Calculated properties

calcite-type FeBO$_3$ (#167) by CHGNet 0.3.0 (machine-learned potential) (remark: not the ground state) -> volume 9.3 Å³/atom; vs experimental value: volume = 8.95 Å³/atom (diffraction)
WVC2 (Pmm2) by DFT (PBE) -> density of states within about 0.2 eV of the Fermi level 0.724 states/eV per atom, mean Fermi velocity 3.020 10⁵ m/s
Sr6SiN2S (P4/mmm) by DFT (PBEsol) -> volume 25.7 Å³/atom
Ga$_2$AlB$_3$As$_6$ (#38) by r²SCAN+D3(BJ) (remark: doubtful: it includes the strain energy of another functional's geometry) -> energy of formation 0.58 eV/atom
BeS$_2$ (#66), under biaxial strain of +4.5% in the (001) plane by DFT (PBEsol) (remark: doubtful) -> mean electronic relative permittivity 7.124, long-wavelength refractive index (mean over directions) 2.669
NaLi$_2$Sc$_3$N$_3$Cl$_3$ (#8) by PET-OMat-S (machine-learned potential) -> volume 15.3 Å³/atom
MnBi (#194), +2.4% equibiaxial strain in (0001), other strain components zero by rVV10 (remark: doubtful) -> energy relative to the unstrained cell 10.29 meV/atom
Na$_2$TeO$_3$ (#28), +0.75% [100] uniaxial strain by DFT (PBEsol) -> mean electron mass 0.98 m_e
MnCoPdPt (#25) by MACE-MPA-0 (machine-learned potential) (remark: not the ground state) -> volume 14.2 Å³/atom
VZrS2Se2, sheet by DFT-LDA -> density of states within about 0.2 eV of the Fermi level 0.633 states/eV per atom, spin polarisation near the Fermi level 66.08 %, largest spin moment on one atom 0.902 μB
CoAuSn$_8$ (#21) by WC (remark: doubtful: it includes the strain energy of another functional's geometry) -> energy of formation -0.12 eV/atom
calcite-type InBO3 (R-3c) by HSE06@PBE -> calculated smallest direct gap 5.121 eV